1. r-boron nitride, +3% uniaxial deformation along [11-20]: GFN1-xTB (tight binding) calculated energy gap 3.9 eV [observed: unstrained BN (3-layer polytype, R3m): optical gap = 5.95 eV (8 K, micro-photoluminescence)]
2. MnInCd (Pmmm): PBEsol mass per unit volume 7.519 g/cm3, mean nearest-neighbour distance 2.732 Å, lattice parameter along the a axis 4.629 Å, b-axis lattice constant 4.633 Å, mean distance between the cadmium site and the 6 closest atoms 2.791 Å
3. ZrPtS3Te (P3m1): rVV10 bulk modulus B 40 GPa
4. Mn2InP2 (Cmmm): PET-OMat-S (machine-learned potential) (remark: not the ground state; without LO-TO splitting) top zone-centre optical mode 315 cm^-1
5. NaRhS2 (P-3m1): r²SCAN harmonic average of the effective mass of holes over crystal directions 1.339 m_e
6. ordered CdS0.25Se0.75 (R3m), +1% (0001) biaxial strain: r²SCAN+D3(BJ) volume 28 Å³/atom
7. ordered MgS0.2Te0.8 (R3m): r²SCAN volume 31 Å³/atom
8. Ba2Zn3 (P-3m1): PBEsol volume 31 Å³/atom
9. CaPdGa6 (P4/mmm), cell parameters taken from CaPdAl6: r²SCAN+rVV10+SOC calculated energy gap 0.0 eV
10. MgBeZn2Te4 (R3m), -2.4% (10-10) biaxial strain: HSE06 calculated lowest direct band-gap energy E_dir 2.602 eV, total energy per atom referenced to zero strain 9.446 meV per atom, mean in-plane normal stress in the tension-positive convention -2.260 GPa
11. WRu2Cu (P4/mmm), cell parameters taken from WPt2Cu: PBEsol mean nearest-neighbour distance 2.682 Å, mean distance between the ruthenium site and the 12 closest atoms 2.718 Å
12. WRh3 (P63/mmc): r²SCAN volume 14 Å³/atom [observed: volume = 14.00 Å³/atom (diffraction)]
13. L12 Pt3Sn, +0.5% (111) biaxial strain: vdW-DF-C09 density of states N(E) averaged over approximately EF ± 0.2 eV 0.314 states/eV per atom, ⟨vF⟩ 3.013 10⁵ m/s, total energy per atom referenced to zero strain 0.881 meV per atom, mean in-plane normal stress in the tension-positive convention 1.698 GPa
14. ordered Cd0.25Mg0.75O (P-4m2): AM05 calculated energy gap 1.8 eV
15. ordered WS1.5Te0.5 (P3m1): r²SCAN+D3(BJ) (remark: without LO-TO splitting) top zone-centre optical mode 427 cm^-1
16. gadolinium vanadate (GdVO4) (P4/nbm), -3% uniaxial deformation along [110]: MGGAC maximum atom-resolved spin moment 6.788 μB
17. ZnAl4As4S (R3m), +0.8% biaxial strain in the (0001) plane: PBEsol (remark: doubtful) low-frequency dielectric constant 12
18. Sr4AsBiO (I4mm): r²SCAN+D3(BJ) conduction-band effective mass 0.26 m_e
19. VZrS3Te (P3m1): r²SCAN+D3(BJ) bulk modulus B 33 GPa
20. Sc2Ga2AlAs5 (I-4m2): HISS calculated energy gap 1.9 eV
21. PdPtGeSi (Pmc2_1), cell parameters taken from CoPtGeSi: r²SCAN λep 0.297, electronic MFP λe (T = 300 K) 11.41 nm
22. La5LiS8 (I-4): PBEsol harmonic average of the effective mass of holes over crystal directions 0.948 m_e
23. Mn2CoIn (F-43m): PBEsol+SOC (remark: not the ground state) density of states N(E) averaged over approximately EF ± 0.2 eV 0.599 states/eV per atom, maximum atom-resolved spin moment 3.446 μB, magnitude of the largest atomic orbital magnetic moment 0.065 μB
24. ordered Cs0.5Rb0.5Mg0.75Cd0.25P (Fmm2): r²SCAN conduction-band effective mass 0.28 m_e
25. SrMgZnGa2 (I-4m2): optB88-vdW formation energy from the elements -0.5 eV atom⁻¹
26. V3MoSe2Te6 (P3m1), cell parameters taken from W3MoSe2Te6: LDA density of states N(E) averaged over approximately EF ± 0.4 eV 0.702 states/eV per atom, spin polarization near EF -5.67 %, maximum atom-resolved spin moment 0.566 μB
27. Ti3S3Se2Te (Cm): r²SCAN+D3(BJ) formation energy from the elements -1.4 eV atom⁻¹
28. HfNb2VN4 (P3m1): PET-OMat-S (machine-learned potential) formation energy from the elements -1.2 eV atom⁻¹
29. V2NbFe (Fm-3m): SevenNet-0 (machine-learned potential) Voigt–Reuss–Hill shear modulus 33.69 GPa, Hill-averaged Young's modulus 95.92 GPa, second-order elastic constant C11 253.8 GPa, second-order elastic constant C12 187.1 GPa, second-order elastic constant C44 33.91 GPa, Poisson's ratio (Voigt–Reuss–Hill average) 0.424
30. ordered AgCl0.75Br0.25 (I-42m): r²SCAN+D3(BJ)-ATM formation energy from the elements -0.6 eV atom⁻¹
31. NbCu (Cmcm): MACE-MPA-0 (machine-learned potential) volume 15 Å³/atom
32. TiVN (P4/nmm): HSE06 calculated energy gap 0.0 eV